DFT results

[DFT-LDA] LaAg (Pm-3m, #221), (110) facet: work function φ = 3.02 eV
[OFR2] SrNi4Bi12 (Im-3): formation energy per atom = -0.12 eV/atom
[r2SCAN meta-GGA] K2HgSnTe4 (I-42m, #121): formation energy per atom = -0.70 eV/atom
[r2SCAN meta-GGA] MnAl31O48 (P1, #1) (remark: the magnetic order is undecided): total magnetic moment per atom = 0.05 μB per atom
[r2SCAN meta-GGA] DyPdIn5 (P4/mmm, #123), (100) facet: γ_surf = 0.76 J/m2
[r2SCAN+rVV10] B20 FeSi: bulk modulus K = 203 GPa; vs experiment: bulk modulus 172 GPa (B20, powder, X-ray diffraction in multianvil apparatus)
[r2SCAN+rVV10] MgSiF6 (R-3, #148): cell volume per atom = 10.8 Å3/atom
[r2SCAN+rVV10] BaCdSe2 (Pnma, #62): bulk modulus K = 41 GPa
[r2SCAN meta-GGA] Ti4VGa3 (I4/mmm), (101) surface: γ_surf = 2.15 J/m2
[r2SCAN meta-GGA] TiMo2B2 (P4/mbm, #127): ρ_calc = 7.72 g/cc, formation energy with respect to competing phases = 5 meV/atom, cohesive energy = 6.35 eV/atom, DOS at E_F = 0.21 per eV per atom
[r2SCAN meta-GGA] ErNiSi (Pnma, #62) (remark: 4f moments left out): total magnetic moment per atom = 0.00 μB per atom
[HSE06 hybrid DFT] BaBi4O9 (Cmc21, #36): computed band gap = 0.00 eV
[r2SCAN meta-GGA] Li2Ga2GeS6 (Fdd2, #43): cell volume per atom = 21.8 Å3/atom
[DFT (PBEsol)] Ti4Al (Imma, #74), (100) facet: work function φ = 4.29 eV
[G0W0@r2SCAN] Bi2SnTe4 (R-3m, #166): computed G₀W₀ gap = 0.83 eV
[r2SCAN meta-GGA] GdSn2 (Cmcm): highest magnetic moment on any atom = 7.17 μB, volume magnetization μ_0M = 0.00 T, absolute spin polarisation at the Fermi level = 0.00 %, min(E_non-FM) − E_FM = -15 meV per magnetic atom